an independent-particle absorption spectrum (r²SCAN, shifted to HSE06's gap) run on Ag2ZnSiTe4 (I-4), gap: HSE06, wavelength: 589, thickness: 500 finished: calculated absorption onset relative to the band gap = 0.16 eV, index of refraction at 589 nm = 3.58, birefringence at 589 nm = 0.027
HSE06+D3 run on SnNaP (P6₃mc, #186) finished: calculated minimum direct band gap = 2.08 eV, calculated fundamental gap including spin–orbit effects = 1.03 eV, ρ_calc = 4.02 g/cm^3, energy relative to competing phases = -25 meV per atom; vs experiment: optical gap 0.95 eV (from a Tauc plot for an indirect gap, at an unstated temperature, by diffuse reflectance)
the RPA on formation and cohesion (on r²SCAN's orbitals) run on C54 TiSi2 (Fddd) (remark: from hcp Ti) finished: ΔEf^RPA = -0.46 eV per atom; vs experiment: formation enthalpy -170 kJ/mol, or -0.59 eV per atom (give or take 0.029, by high-temperature calorimetry)
DFT (r2SCAN) run on orthorhombic scandium tungstate finished: elastic shear modulus = 25 GPa, E = 61 GPa
DFT (r2SCAN) run on lithium iron arsenide (LiFeAs) (P4/nmm, #129) finished: ρ_calc = 4.84 g/cm^3, energy relative to competing phases = -11 meV per atom, cohesive energy per atom = 3.53 eV per atom, Fermi-level density of states = 0.08 per eV per atom
r²SCAN+rVV10 run on AuV2S4 (Cm) finished: E_f = -0.84 eV per atom
DFT (r2SCAN) run on Cd₃Au₂K (C2/m, #12) finished: ρ_calc = 8.15 g/cm^3, energy relative to competing phases = 42 meV per atom, cohesive energy per atom = 2.05 eV per atom, Fermi-level density of states = 0.37 per eV per atom
HSE06+D3 run on GaInZnTe₄ (I-4, #82) finished: V/N = 30.3 A^3/atom
DFT (r2SCAN) run on Pt₅Y (P6/mmm, #191), (21-30) surface finished: surface formation energy = 1.71 J m-2
r²SCAN+rVV10 run on BiIn₂La (P4/mmm, #123) finished: bulk modulus K = 55 GPa
DFT (r2SCAN) run on W₂CuLaO₈ (P-1, #2), (10-1) surface finished: surface formation energy = 0.53 J m-2
r²SCAN+rVV10 run on orthorhombic silicon diarsenide finished: bulk modulus K = 26 GPa
DFT (r2SCAN) run on CoLaSb₂ (P4/nmm, #129), (001) surface finished: surface formation energy = 0.87 J m-2
hybrid DFT (HSE06) run on wurtzite-stannite Cu2HgGeS4 (Pmn21), neutral S vacancy, S-rich finished: formation energy E_f = 1.72 eV
RPBE run on Ni₃ZrSi₂ (C2/m, #12), (11-3) surface finished: DFT (RPBE) adsorption energy for H* = -0.62 eV, *OH adsorption energy ΔE from RPBE = -0.88 eV, E_ads(H) − E_ads(OH) (RPBE) = 0.26 eV
DFT (r2SCAN) run on V₄TaHf (F-43m, #216), (100) surface finished: surface formation energy = 2.49 J m-2
hybrid DFT (HSE06) run on β-cadmium orthotellurate finished: magnetization M = 0.00 μ_B/atom
DFT (r2SCAN) run on ZnV2O6 (C2/m), (201) surface finished: valence band maximum below the vacuum level = 8.51 eV
DFT (r2SCAN) run on In₄CuLi (I4/mcm, #140), (001) surface (remark: on (001), C next to Li, O to In and Li) finished: activation barrier Ea for CO₂(ads) dissociation calculated with the r2SCAN functional = 1.43 eV, r²SCAN barrier height Eb for dissociative chemisorption of gaseous CO₂ = 1.154 eV, final-state energy for CO₂ dissociation onto adjacent sites (r2SCAN) = 0.57 eV, ETS(CO₂ dissociation, r²SCAN) = 1.15 eV
a hydrogen-like model (on r²SCAN+rVV10's band mass) run on β-mercuric sulfide (F-43m, #216), point defect Cd_S (remark: a hydrogen-like estimate) finished: donor level below the CBM (HSE06) = 0.00 eV, HSE06 trap depth of the deepest defect level, relative to the nearest band edge = 0.01 eV
an optimally tuned hybrid with spin-orbit coupling run on NbAgCs₂S₄ (Fddd, #70) finished: calculated Eg = 3.96 eV
r²SCAN+rVV10 run on Zn₂HgMg₂Se₅ (I-4m2, #119), (001) surface (remark: may be polar) finished: surface formation energy = 1.48 J m-2
r²SCAN+rVV10 run on alpha-LiGaO2 (R-3m), (10-14) surface finished: depth of the conduction band minimum below the vacuum level in semilocal DFT = 1.36 eV, ionisation potential from a semi-local functional = 6.50 eV
optB86b-vdW run on GaPSe₄ (P-42c, #112) finished: ρ_calc = 4.19 g/cm^3, energy relative to competing phases = 18 meV per atom